Simulation summary

SnGe4C [I-4m2], -0.75% biaxial strain in the (001) plane
functional: DFT (PBEsol)
remark: doubtful: the average over energy may be far from the value at the Fermi level itself, and can even change the other way
density of states N(E) averaged over approximately E_F ± 0.2 eV: 0.252 states/eV per atom

Zr2PdN [P63/mmc]
functional: HISS
density of states N(E) averaged over approximately E_F ± 0.2 eV: 0.609 states/eV per atom

IrPtSn4 intermetallic [P4/mmm], -1.6% biaxial strain in the (001) plane
functional: r2SCAN meta-GGA
lowest Γ-point phonon frequency excluding acoustic modes (imaginary reported as negative): 88.54 1/cm

Mg2Cd5STe6 [R3m], +2.4% biaxial strain in the (0001) plane
functional: GW (G0W0@r2SCAN)
calculated band gap: 1.33 eV

rock-salt RbI
functional: r2SCAN meta-GGA
VRH Poisson's ratio: 0.286
polycrystalline longitudinal sound velocity: 2.300 km/s
S-wave velocity of the polycrystalline material: 1.260 km/s
Debye temperature (elastic): 113.0 K
experiment: Poisson's ratio = 0.304 (NaCl structure, polycrystal, 298 K, Voigt-Reuss-Hill average of single-crystal constants, from single-crystal elastic constants), longitudinal speed of sound = 2.25 km/s (at 298 K), transverse speed of sound = 1.16 km/s (B1, polycrystal), Debye temperature = 115 K (measured at about half the Debye temperature)

strontium cadmium fluoride SrCd2F6 [P-31m]
functional: r2SCAN meta-GGA
remark: without LO-TO splitting
highest-frequency Γ mode without LO–TO splitting: 412 1/cm

icosahedral boron arsenide (B6As)
functional: PET-OMAD-S (machine-learned potential)
lattice thermal conductivity at 300 K, averaged over x, y and z: 86.97 W/mK
lattice thermal conductivity perpendicular to the c axis at 300 K: 91.13 W/mK
phonon thermal conductivity along the c-axis at 300 K: 78.63 W/mK
isotopically pure lattice thermal conductivity κ_pure at 300 K, averaged over x, y and z: 93.55 W/mK
experiment: thermal conductivity = 1.2 W/(cm K) (boron carbide type, rhombohedral, 300 K, crystal orientation not reported), thermal conductivity = 1.2 W/(cm K), or 120 W/(m K) (rhombohedral)

TaW3Mo3Al intermetallic [R3], on the lattice of TaNb3Mo3Al
functional: DFT (PBEsol)
density of states N(E) averaged over approximately E_F ± 0.2 eV: 0.805 states/eV per atom

KTaO3 [Pm-3m], +3.6% shear strain between [001] and [110]
functional: r2SCAN meta-GGA
ΔE vs. the undeformed cell: 5.538 meV per atom
shear stress τ: 3.881 GPa

MgSbS2Cl [C2/m]
functional: mBEEF
atomic volume: 23.6 A^3/atom

YMnPb intermetallic [P6_3/mmc]
functional: HSE06 hybrid DFT
net spin moment: 1.54 μ_B/atom

ScSi2 [Cmcm], on the lattice of ScGe2
functional: HSE06 hybrid DFT
calculated band gap: 0.00 eV

molybdenum boride Mo3B2 [P4/mbm]
functional: SOGGA
enthalpy of formation: -0.47 eV atom⁻¹

yttrium indium sulfide YInS3 [R3c]
functional: r2SCAN meta-GGA
highest Gamma-point phonon wavenumber of the calculated cell: 325.4 1/cm

WRuAg2 intermetallic [I-4m2]
functional: DFT (PBEsol)
remark: doubtful: the cell is unstable against strain in DFT
elastic stiffness coefficient c11: 224.7 GPa
elastic stiffness coefficient c12: 265.7 GPa
elastic stiffness coefficient c13: 187.9 GPa
elastic stiffness coefficient c33: 344.1 GPa
elastic stiffness coefficient c44: 73.33 GPa

LiInSnTe3Se [P1]
functional: r2SCAN meta-GGA
enthalpy of formation: -0.57 eV atom⁻¹

Zn2STe [P-4m2], -1.6% uniaxial strain along [001]
functional: r2SCAN meta-GGA
mean transverse strain ε_trans: 0.545 %

Pb5S3Se2 [R-3m]
functional: DFT (PBEsol)
calculated band gap: 0.17 eV

calcium aluminum selenide Ca2Al2Se5 [P-3m1], +1.5% biaxial strain in the (0001) plane
functional: PBEsol+D3(BJ)
atomic volume: 24.8 A^3/atom

Au2MnGeSe4 [I-42m]
functional: r2SCAN meta-GGA
net spin moment: 0.62 μ_B/atom

Ga4Se3S [P6_3mc], +1.2% biaxial strain in the (0001) plane
functional: rVV10
calculated band gap: 0.31 eV

W2N [P63/mmc], +4.5% biaxial strain in the (10-10) plane
functional: r2SCAN meta-GGA
density of states N(E) averaged over approximately E_F ± 0.2 eV: 0.533 states/eV per atom
half-trace of the in-plane stress tensor (compression negative): 21.78 GPa

Hf2NiGa3 [R-3m]
functional: DFT (PBEsol)
atomic volume: 15.5 A^3/atom

Al3Ni2 intermetallic [Immm], +2% biaxial strain in the (100) plane, other dimensions held
functional: r2SCAN+rVV10
calculated band gap: 0.00 eV